Simulation summary

Formula & Symmetry & System & measured & Method & Remark & Result \\
\hline
layered LiNiO$_2$ & R$\bar{3}$m & - & - & r²SCAN & - & density of states within about 0.4 eV of the Fermi energy 0.474 states/eV per atom; spin polarization ratio near the Fermi energy 99.84 %; largest local spin magnetic moment μ$_{spin}$ 0.964 μ_B \\
C11b NbSi$_2$ & - & -0.5% (001) biaxial strain & - & PET-OMat-S (machine-learned potential) & without LO-TO splitting & maximum zone-center phonon frequency (no LO-TO splitting) 329 cm-1 \\
ordered In$_{0.2}$Ga$_{0.8}$As & R3m & pressurized to 4 GPa & - & GFN1-xTB (tight binding) & - & cell volume per atom 23 Å³ per atom \\
BaSi2 & P6/mmm & - & - & GGA-PBEsol & - & wavenumber of the lowest-lying optical phonon at the Brillouin zone centre (negative if imaginary) -82.39 cm-1 \\
ordered GaTe$_{0.5}$Se$_{0.5}$ & - & two-dimensional structure, uniaxial Δa/a$_0$ = +3%, with a the shortest lattice vector & - & GGA-PBE & - & theoretical electronic band gap 1.1 eV \\
α-W & - & -2% (001) biaxial strain & unstrained W (Im-3m): volume 15.85 Å³/atom (298 K, diffraction) & GGA-PBEsol & - & cell volume per atom 15 Å³ per atom \\
ordered Mg$_{0.5}$Cd$_{0.5}$C$_6$ & P6/mmm & pressurized to 15 GPa & - & GGA-PBEsol & - & density of states within about 0.4 eV of the Fermi energy 0.166 states/eV per atom \\
ordered W$_{0.5}$Mo$_{0.5}$Te$_2$ & P$\bar{6}$m2 & - & - & rVV10 & doubtful & hole conductivity effective mass (directional harmonic mean) 1.373 m_0 \\
NbTe & P6$_3$/mmc & - & - & HSE & - & theoretical electronic band gap 0.0 eV \\
Fe4NiMgO8 & R3m & -2.4% biaxial strain in the (0001) plane, other dimensions held & - & GGA-PBEsol & not the ground state; doubtful: the cells may be in different spin or electronic states, so their differences needn't come from the stated change & density of states within about 0.4 eV of the Fermi energy 0.598 states/eV per atom; spin polarization ratio near the Fermi energy -93.89 %; largest local spin magnetic moment μ$_{spin}$ 3.280 μ_B; strain energy per atom 17.70 meV atom⁻¹; mean in-plane stress (negative in compression) -12.30 GPa \\
In$_2$Ga$_3$AlSb$_6$ & Pmm2 & +2.4% biaxial (100) strain at constant perpendicular cell length & - & GGA-PBEsol & doubtful & strain energy per atom 11.59 meV atom⁻¹ \\
NaAgCl$_2$ & P4/mmm & - & - & PBE0@PBE & - & theoretical E$_g$^dir 5.571 eV \\
Mo2Co & Fm-3m & - & - & PET-OMat-S (machine-learned potential) & - & cell volume per atom 16 Å³ per atom \\
ordered GaTe$_{0.5}$S$_{0.5}$ & P4/mmm & pressurized to 1 GPa & - & SCAN & - & density of states within about 0.2 eV of the Fermi energy 0.295 states/eV per atom; mean Fermi velocity ⟨v$_F$⟩ 9.964 10⁵ m/s \\
ordered Hf$_{0.25}$Zr$_{0.75}$O$_2$ & Amm2 & - & - & r²SCAN & - & a 3.594 angstrom; unit-cell parameter b 7.183 angstrom; unit cell dimension c 10.43 angstrom; density ρ 7.159 g/cc; mean nearest-neighbour (NN) spacing 2.068 angstrom; shortest O–neighbor distance in the first coordination shell 2.056 angstrom \\
InAlAsP & Pmn21 & on the lattice of InGaAsP & - & r2SCAN+D3(BJ) & - & theoretical electronic band gap 1.8 eV \\